First-principles data

According to optB88-vdW, PdTe (Fm-3m) (+1% biaxial strain in the (001) plane) (remark: without LO-TO splitting) has a maximum zone-center phonon frequency (no LO-TO splitting) of 139 1/cm.

According to DFT-r2SCAN, CsRbPdSi2 (P3m1) (remark: without LO-TO splitting) has a maximum zone-center phonon frequency (no LO-TO splitting) of 652 1/cm.

According to DFT-r2SCAN, Na4UO5 (I4/m) (+2.25% uniaxial strain along [001], other dimensions held) (remark: without LO-TO splitting) has a maximum zone-center phonon frequency (no LO-TO splitting) of 676 1/cm.

According to SevenNet-l3i5 (machine-learned potential), Ac2NOCl (P3m1) (remark: without LO-TO splitting) has a maximum zone-center phonon frequency (no LO-TO splitting) of 420 1/cm.

At the vdW-DF-C09 level, CsPbSb (P63mc) (remark: without LO-TO splitting) shows a maximum zone-center phonon frequency (no LO-TO splitting) of 144 1/cm.

According to EAM (force field), W2MoNi (Fm-3m) (remark: without LO-TO splitting) has a maximum zone-center phonon frequency (no LO-TO splitting) of 214 1/cm.

According to DFT-PBEsol, Cu2HgGeSeS2Te (Cm) (remark: without LO-TO splitting) has a maximum zone-center phonon frequency (no LO-TO splitting) of 318 1/cm.

According to SevenNet-0 (machine-learned potential), Pb2Ca2Sb2Se (I4/mmm) (remark: doubtful: it relaxed to a cell whose proportions differ from the given one's by over 8%; without LO-TO splitting) has a maximum zone-center phonon frequency (no LO-TO splitting) of 300 1/cm.

At the PET-OMat-S (machine-learned potential) level, Ni5MgAs (P4/mmm) (remark: without LO-TO splitting) shows a maximum zone-center phonon frequency (no LO-TO splitting) of 322 1/cm.

According to PET-OMAD-S+D3(BJ) (machine-learned potential), C2H3N (P21/c) (remark: without LO-TO splitting) has a maximum zone-center phonon frequency (no LO-TO splitting) of 3020 1/cm. When C2H3N (P21/c) is measured, the highest zone-centre phonon is 3000 cm⁻¹ (81 K, infrared transmission).

At the DFT-r2SCAN level, HfAu2 (I4/mmm) (at 9 GPa) (remark: without LO-TO splitting) shows a maximum zone-center phonon frequency (no LO-TO splitting) of 161 1/cm.

According to DFT-r2SCAN, Cs2La2TeSe3 (P3m1) (remark: without LO-TO splitting) has a maximum zone-center phonon frequency (no LO-TO splitting) of 180 1/cm.

At the rVV10 level, CO2-III (Cmce) (at 2 GPa) (remark: without LO-TO splitting) shows a maximum zone-center phonon frequency (no LO-TO splitting) of 2304 1/cm. As measured, CO2 (alpha-CO2 (cubic), Pa-3) has a highest zone-centre phonon of 2344 cm⁻¹ (film, 65 K, infrared transmission spectroscopy).

At the vdW-DF2 level, YSc2SnC (P4/mmm) (remark: without LO-TO splitting) shows a maximum zone-center phonon frequency (no LO-TO splitting) of 443 1/cm.

According to PET-MAD-S 1.6 (machine-learned potential), Na2AgTlF6 (R3) (remark: without LO-TO splitting) has a maximum zone-center phonon frequency (no LO-TO splitting) of 424 1/cm.

According to DFT-PBEsol, Mg2SiTe4 (I-42m) (remark: without LO-TO splitting) has a maximum zone-center phonon frequency (no LO-TO splitting) of 369 1/cm.